TiO (space group P-62m), +1.5% biaxial strain in the (0001) plane / GFN1-xTB (tight binding) / atomic volume: 10.3 Å³/atom [experiment: unstrained TiO (Fm-3m): volume = 9.11 Å³/atom (diffraction)]
TiSiO₄ (titanium orthosilicate) (space group F-43m), +1.5% biaxial strain in the (001) plane / DFT (r2SCAN) / atomic volume: 20.7 Å³/atom
TaAgPtPd (space group I-4m2) / DFT (LDA) / atomic volume: 15.3 Å³/atom
In₂Ir₂B (space group Immm), at 1.5 GPa / DFT (r2SCAN) / atomic volume: 15.8 Å³/atom
Al5N4Sb (space group I-4m2) / SCAN / atomic volume: 13.5 Å³/atom
AlAg₂Ba₂ (space group Immm) / TM / atomic volume: 28.9 Å³/atom
WAgGa (space group P4/nmm) / r2SCAN+SOC / atomic volume: 16.1 Å³/atom
As₂Se₃ (diarsenic triselenide) (space group C2/m), -1% uniaxial strain along [010] / PBEsol+D3(BJ) / atomic volume: 21.6 Å³/atom [experiment: unstrained As2Se3 (C2/m): volume = 23.13 Å³/atom (diffraction)]
TiCo2Al2 (space group I4/mmm) / MACE-MPA-0 (machine-learned potential) (remark: doubtful: it relaxed to a cell whose proportions differ from the given one's by over 8%) / atomic volume: 13.5 Å³/atom
PbMg₃K₂P₄ (space group C222) / PET-OMat-S (machine-learned potential) / atomic volume: 27.1 Å³/atom
AlGa₃InAs₅ (space group R3m) / B3LYP / atomic volume: 25.0 Å³/atom
NiTa₅ (space group C2/m) / DFT (PBEsol) / atomic volume: 16.5 Å³/atom